crystal & space group & case & functional & remark & result & experiment \\
\hline
copper chromium disulfide & #160 & - & DFT (PBEsol) & - & lattice constant a 3.460 angstrom; lattice constant c 18.10 angstrom; crystallographic density D_x 4.768 g/cm3; avg. NN distance r_NN 2.257 angstrom; shortest nearest-neighbor distance 2.176 angstrom & a = 3.492, c = 18.87 Å \\
ordered In0.4Al0.6P0.8As0.2 & #44 & Si incorporated on the P sublattice (SiP) (next to 2 Al and 2 In), 25% Si-doped & DFT-LDA & - & calculated gap between the highest occupied and lowest unoccupied levels 0.000 eV & - \\
nickel monoaluminide(10-10) surface & #166 & 4.7-Å-thick slab & DFT (PBE) & - & electron work function 4.5 eV & NiAl (CsCl structure (B2), Pm-3m): work function 4.81 eV ((110) face, photoemission low-energy cutoff) \\
ordered Hf0.6Ti0.4N & #166 & neutral vacant Hf site (VHf) (site 2 of 2), 40 atoms per supercell, pure elements as reference & r2SCAN+SOC & doubtful: it includes the strain energy of another functional's geometry & formation energy 2.7 eV & - \\
NaInSeTe(100) surface & #12 & 4.0-Å-thick slab & HSE06@PBE & - & calculated bandgap energy 2.9 eV & - \\
In2AlP2As(11-20) surface & #156 & 6.2-Å-thick slab & r2SCAN+D3(BJ) & doubtful: it includes the strain energy of another functional's geometry & surface energy σ 0.9 J m⁻² & - \\
RuNi2Cu2(001) surface & #12 & 4.1-Å-thick slab & DFT (PBEsol) & - & net spin moment 0.3 Bohr magnetons per atom & - \\
ordered Ta0.5Nb0.5Ru & #123 & - & DFT (PBE) & without LO-TO splitting & highest optical phonon frequency at Γ 199 cm-1 & - \\
ordered Al0.25In0.75N & #186 & - & r2SCAN+D3(BJ) & doubtful: it includes the strain energy of another functional's geometry & ΔE_mix vs. P63mc InN and P63mc AlN 25.60 meV/atom & - \\
bismuth triiodide & #162 & - & SCAN & - & calculated bandgap energy 2.3 eV & BiI3 (R-3): band gap 1.7 eV \\
ordered In0.5Ga0.5Se & #6 & two-dimensional structure, 2 layers thick & HSE06@PBE & - & calculated bandgap energy 1.8 eV & - \\
ordered Sn0.5Ge0.5Te1.5Se0.5 & - & two-dimensional structure & DFT (PBE) & - & ΔH_f 0.0 eV per atom & - \\